Simulation summary

We ran PBE on the (100) facet of NbScSi2 (Pmn2_1, orthorhombic) (d_slab = 5.5 Å) and found that its work function φ is 3.83 eV.
We ran r2SCAN on a 2D sheet of rhombohedral graphite (C) (R-3m, rhombohedral) (2-layer) (remark: doubtful) and found that its work function φ is 4.35 eV. Measurements on C (graphene monolayer, P63/mmc) find a work function of 4.4 eV (monolayer, UPS).
We ran optB88-vdW on a (001) slab of VTa2C3 (approx. thickness: 14 Å, orientation: {110} (parent cubic basis)) and found that its work function φ is 4.37 eV.
When the (100) facet of Ni3Pt (C2/m, monoclinic) (d_slab = 12.7 Å) is calculated with PBEsol, the work function φ is 5.28 eV.
We ran r2SCAN+rVV10 on a (11-20) film of ZrB2 (about 9 Å thick, with Nb for the outermost Zr) and found that its work function φ is 4.90 eV.
We ran PBEsol on the (11-20) surface of Si3CGe2 (P3m1) (7.3 Å film) and found that its work function φ is 4.70 eV.
When the (111) facet of Au (d_slab = 21.6 Å) is calculated with LDA, the work function φ is 5.60 eV. Measurements on it find a work function of 5.3 eV (single crystal, (111) face).
We ran PBE on the (100) facet of Sn8AuPd (C222, orthorhombic) (d_slab = 9.9 Å) and found that its work function φ is 4.23 eV.
We ran LDA on the (11-20) facet of TaC (P6_3mc, hexagonal) (d_slab = 8.6 Å) and found that its work function φ is 4.63 eV. When TaC (Fm-3m) is measured, the work function is 3.8 eV.
When the (11-20) facet of delafossite CoPdO2 (R-3m, rhombohedral) (d_slab = 8.4 Å) is calculated with r2SCAN, the work function φ is 4.66 eV. Measurements on CoPdO2 (R-3m) find a work function of 7.8 eV (single crystal, (0001) face, scanning tunnelling microscopy).
We ran PBE on the (11-20) surface of ZrTiN2 (P-6m2) (4.6 Å film) and found that its work function φ is 3.37 eV.
We ran PW91 on the (001) surface of CrB-type CaSi (Cmcm) (11.7 Å film) and found that its work function φ is 3.37 eV.
We ran PBEsol on the (100) surface of rutile VO2 (P42/mnm) (6.8 Å film) and found that its work function φ is 5.67 eV. Experimentally, VO2 (P21/c) has a work function of 4.81 eV.
We ran PBE on the (11-20) facet of NiCoSi4 (R-3m, rhombohedral) (d_slab = 7.5 Å) and found that its work function φ is 4.96 eV.
When the (100) facet of NiTiGeSi (Pmn2_1, orthorhombic) (d_slab = 3.8 Å) is calculated with PBEsol, the work function φ is 4.56 eV.
When the (100) facet of MoWGe2Si2 (C2/m, monoclinic) (d_slab = 16.0 Å) is calculated with WC, the work function φ is 4.49 eV.